First-principles data

BaGe (Cmcm) by GGA-PBEsol (remark: without LO-TO splitting) => highest phonon wavenumber at q = 0 (without LO–TO splitting) 190 cm⁻¹
cubic TaWMo2 (Fm-3m, no. 225) by PET-MAD-S 1.6 (machine-learned potential) (remark: without LO-TO splitting) => highest phonon wavenumber at q = 0 (without LO–TO splitting) 215 cm⁻¹
antiperovskite Sc3SnC by GGA-PBEsol (remark: without LO-TO splitting) => highest phonon wavenumber at q = 0 (without LO–TO splitting) 517 cm⁻¹
cubic TaW3 (Pm-3m, no. 221), keeping the TaCo3 lattice by GGA-PBEsol (remark: without LO-TO splitting) => highest phonon wavenumber at q = 0 (without LO–TO splitting) 348 cm⁻¹
trigonal GaB2P3 (P3m1, no. 156) by PET-MAD-S 1.6 (machine-learned potential) (remark: without LO-TO splitting) => highest phonon wavenumber at q = 0 (without LO–TO splitting) 758 cm⁻¹
NaCl-type hafnium carbide, 8 GPa by GGA-PBEsol (remark: without LO-TO splitting) => highest phonon wavenumber at q = 0 (without LO–TO splitting) 478 cm⁻¹
rocksalt lanthanum phosphide (Fm-3m, no. 225) by PET-OMAD-S (machine-learned potential) (remark: without LO-TO splitting) => highest phonon wavenumber at q = 0 (without LO–TO splitting) 146 cm⁻¹
Janus SnSSe (P3m1), +3% biaxial strain in the (0001) plane, other dimensions held by SevenNet-l3i5+D3(BJ) (machine-learned potential) (remark: without LO-TO splitting) => highest phonon wavenumber at q = 0 (without LO–TO splitting) 284 cm⁻¹
moissanite-6H (silicon carbide), +2.4% equibiaxial strain in (11-20) by GGA-PBEsol (remark: without LO-TO splitting) => highest phonon wavenumber at q = 0 (without LO–TO splitting) 881 cm⁻¹ [experiment: unstrained SiC (3-layer polytype, F-43m): highest zone-centre phonon 795 cm⁻¹ (Raman)]
orthorhombic NbMo3 (Cmmm, no. 65) by PET-MAD-S 1.6 (machine-learned potential) (remark: without LO-TO splitting) => highest phonon wavenumber at q = 0 (without LO–TO splitting) 223 cm⁻¹
BaMg2Bi2 (P-3m1) by PET-OMAD-S (machine-learned potential) (remark: without LO-TO splitting) => highest phonon wavenumber at q = 0 (without LO–TO splitting) 217 cm⁻¹
nickeline (nickel arsenide) (P63/mmc, no. 194), 8 GPa by GGA-PBEsol (remark: without LO-TO splitting) => highest phonon wavenumber at q = 0 (without LO–TO splitting) 326 cm⁻¹
D022 TiAl3 (I4/mmm) by EAM (force field) (remark: doubtful: it relaxed to a cell whose proportions differ from the given one's by over 8%; without LO-TO splitting) => highest phonon wavenumber at q = 0 (without LO–TO splitting) 386 cm⁻¹
L12 ScIn3 by GGA-PBEsol (remark: without LO-TO splitting) => highest phonon wavenumber at q = 0 (without LO–TO splitting) 190 cm⁻¹
trigonal SrBi2O6 (P-31m, no. 162) by GGA-PBE (remark: without LO-TO splitting) => highest phonon wavenumber at q = 0 (without LO–TO splitting) 524 cm⁻¹
tetragonal barium molybdate by GGA-PBEsol (remark: without LO-TO splitting) => highest phonon wavenumber at q = 0 (without LO–TO splitting) 886 cm⁻¹ [experiment: highest zone-centre phonon 892 cm⁻¹ (spontaneous Raman)]